Computed values

[PBE] Sc₂H₃P₃O₉ [P6₃/m], under biaxial strain of +1.5% in the (0001) plane: energy relative to the unstrained structure = 0.649 meV per atom, average of the two in-plane principal stresses (tension taken as positive) = 0.502 GPa
[PBE+U] Nb2VO6 [P42/mnm]: V/N = 12 Å³/atom
[PBEsol] CoNiCu [I4mm]: vL (polycrystal) = 5.922 km/s, vt (polycrystal) = 3.149 km/s, Debye temperature from elastic wave velocities = 475.3 K
[PBEsol] MnPd [C2/m], P = 3 GPa: V/N = 14 Å³/atom; vs experiment: MnPd (P4/mmm) at ambient pressure: volume 14.84 Å³/atom (diffraction)